DFT results

PbTe (P63/mmc, No. 194) was studied in revTPSS (remark: doubtful: the gap is so narrow that the bands may be crossed or inverted), where its calculated band gap equals 0.09 eV. Experimentally, PbTe (rock salt, Fm-3m) has a band gap of 0.19 eV (4 K, earlier experiment).
BaSn2S3 (I4/mmm, No. 139) was studied in GLLB-SC, where its calculated band gap equals 1.00 eV.
Within HSE, LuAgSn (P63mc, No. 186) is found to have a calculated band gap of 0.00 eV.
Within HSE, Sc3C2 (R-3m, No. 166) (lattice fixed to that of Sc3N2) is found to have a calculated band gap of 0.00 eV.
Zr3NbGa2N2 (P3m1, No. 156) (lattice fixed to that of Ti3NbGa2N2) was studied in AM05, where its calculated band gap equals 0.00 eV.
Within LDA, GaAlSb2 (I-42d) is found to have a calculated band gap of 0.80 eV.
1T-ZrSe2 (P-3m1) was studied in r2SCAN+rVV10, where its calculated band gap equals 0.58 eV. Experimentally, it has a band gap of 1.1 eV (1T).
BaSrCa4La2Ni2 (I4/mmm, No. 139) was studied in r²SCAN, where its calculated band gap equals 0.00 eV.
Within PBE0+SOC, ordered AlP0.4As0.6 (R3m, No. 160) is found to have a calculated band gap of 2.62 eV.
ordered InAs0.8Sb0.2 (I-4m2, No. 119) (+2.4% axial strain in the [001] direction) was studied in SOGGA, where its calculated band gap equals 0.00 eV.
Within DSH, Sr2P2O7 (C2/m) (+2.25% shear strain between [001] and [010]) is found to have a calculated band gap of 9.27 eV.
Within vdW-DF3-opt2, AsSeBr (P21/m) is found to have a calculated band gap of 1.00 eV.
Within HSE, Hf3Si4C7 (R3m, No. 160) (lattice fixed to that of Ti3Si4C7) is found to have a calculated band gap of 1.41 eV.
RbGeH3 (R3m, No. 160) was studied in r²SCAN, where its calculated band gap equals 2.31 eV.
ZnGa2SiAs4 (I-42m, No. 121) ((100) plane strained biaxially by -2%) was studied in HISS, where its calculated band gap equals 1.96 eV.
Within MS-B86bl, MoTe2 (P-6m2, No. 187) ((0001)-plane biaxial strain: +3%, cell clamped out of plane) is found to have a calculated band gap of 0.81 eV. As measured, unstrained MoTe2 (phase not stated) has a band gap of 1.0 eV (layer-type structure).
Within MS-B86bl, TiSi2C3 (Pmm2, No. 25) (lattice fixed to that of ZrSi2C3) is found to have a calculated band gap of 1.37 eV.
Within HSE, ZrCu2Sn (Fm-3m, No. 225) is found to have a calculated band gap of 0.00 eV.
ordered Mg0.25Hg0.75S (P3m1, No. 156) was studied in HSE, where its calculated band gap equals 0.99 eV.
Within HISS, CaAg4Zn2 (I4/mmm) is found to have a calculated band gap of 0.00 eV.
Within LDA+SOC, AgCuZnGeTe4 (I-4, No. 82) ((001) plane strained biaxially by +1.5%) is found to have a calculated band gap of 0.00 eV.
WRh (P4/nmm, No. 129) was studied in MS1, where its calculated band gap equals 0.00 eV. Experiment gives WRh (phase not stated) a band gap of 0 eV (a metal, no gap).
Within HSE, BaMgGa (P4/nmm) (on the lattice of BaMgSi) is found to have a calculated band gap of 0.00 eV.
Within HSE, Ir3Al5 (P2/m, No. 10) (lattice fixed to that of Ag3Al5) is found to have a calculated band gap of 0.00 eV.